Computed values

With PBEsol, we obtain for SiC in R3̄m, no. 166 a volume of 11.0 Å³ per atom. In the lab, SiC (R3m) shows a volume of 10.36 Å³/atom (diffraction).